DFT results

## MnGa2SnO6 (space group P-6m2, #187)
DFT-PBEsol results
remark: doubtful
electron spin polarization in an energy window around EF: -6.91 %

## Fe6Sn4C (space group P6_3/mmc, #194)
DFT-PBE results
highest spin moment of any atom: 1.510 Bohr magnetons

## Li4BaN2 (space group I4_1/amd, #141)
DFT-PBEsol results
D_calc: 3.137 g/cc
average nearest-neighbor distance: 2.088 Å
cell length a: 3.824 Å
lattice parameter c: 27.97 Å
average Ba-site bond length (6 nearest neighbors): 2.808 Å

## TaMnPtAl (space group F-43m, #216)
SevenNet-0 (machine-learned potential) results
G_VRH: 27.47 GPa
VRH-averaged elastic modulus E: 78.57 GPa
C11: 193.8 GPa
C12: 183.2 GPa
C44: 68.25 GPa
Poisson's ratio (Voigt–Reuss–Hill average): 0.430

## Ta5Nb (space group P2/m, #10), biaxially strained by +1% in the (001) plane
r2SCAN+rVV10 results
near-Fermi-level density of states (DOS, window half-width ≈ 0.2 eV): 1.250 states/eV per atom

## Cs3YBr6 (space group Fm-3m), at 1.5 GPa
DFT-r2SCAN results
calculated Eg^dir: 4.945 eV

## NaLiTaNbO6 (space group R3, #146)
MACE-MPA-0+D3(BJ) (machine-learned potential) results
C44: 60.87 GPa
Poisson's ratio (Voigt–Reuss–Hill average): 0.259
longitudinal sound speed in the polycrystalline material: 5.945 km s⁻¹
transverse acoustic velocity vT in polycrystalline form: 3.392 km s⁻¹
ΘD (elastic): 497.3 K

## BiSbSe3, 2D sheet, uniaxially strained by +2% along a shortest lattice vector, transverse dimensions unchanged
DFT-PBE results
calculated E_gap: 0.53 eV

## Ga2Al3P4As (space group R3m, #160)
DFT-r2SCAN results
atomic volume: 20.9 Å3/atom

## ordered Ga0.75In0.25N (space group Amm2, #38)
MACE-MPA-0 (machine-learned potential) results
atomic volume: 12.7 Å3/atom

## SbBr3 (antimony tribromide) (space group C2/m, #12)
DFT (LDA) results
atomic volume: 32.0 Å3/atom
experimental value: SbBr3 (P212121): volume = 34.39 Å³/atom (diffraction)

## ordered In0.5Ga0.5Se, 2D sheet, +2% uniaxial strain along the shortest lattice vector
HSE06@PBE results
remark: doubtful
valence band maximum below the vacuum level: 6.44 eV

## MoCrO3F2 (space group P2_1/m, #11)
PBE+U results
cell length a: 3.717 Å
unit-cell parameter b: 10.02 Å
lattice parameter c: 5.438 Å
angle β between the conventional lattice vectors a and c: 106.4 °

## NiCuSnBi (space group P3m1)
DFT-PBE results
D_calc: 9.479 g/cc
average nearest-neighbor distance: 2.607 Å
cell length a: 4.185 Å
lattice parameter c: 5.197 Å
average Ni-site bond length (8 nearest neighbors): 2.672 Å

## Sc4YN5 (space group I4/mmm, #139), +1% [001] uniaxial strain, lateral dimensions fixed
DFT-PBEsol results
calculated E_gap: 0.00 eV

## Nb2O5 (space group Pmmn)
r2SCAN+rVV10 results
atomic volume: 13.9 Å3/atom
experimental value: Nb2O5 (C2/c): volume = 11.91 Å³/atom (diffraction)